Computed values

Calculations on CoSr2SbO6 in I4/m (fixed Sr2CoBiO6 cell) with DFT-LDA yield a density of states within about 0.2 eV of the Fermi level of 0.791 states/eV per atom, a spin polarisation near the Fermi level of -60.64 % and a largest spin moment on one atom of 2.433 μB. Calculations on Mn2HfSr3O9 in P-3m1 with DFT (PBEsol) (remark: doubtful) yield a hole mass (harmonic mean over directions) of 2.864 m_e. With DD-PBE0, we obtain for SiO2 in I41/amd a calculated smallest direct gap of 10.92 eV. Experimentally, SiO2 (P42/mnm) has an optical gap of 8.75 eV (single crystal, 290 K, optical absorption threshold). With DFT (PBEsol), we obtain for RuIrMnTi in P-43m a volume of 13.8 Å³ per atom.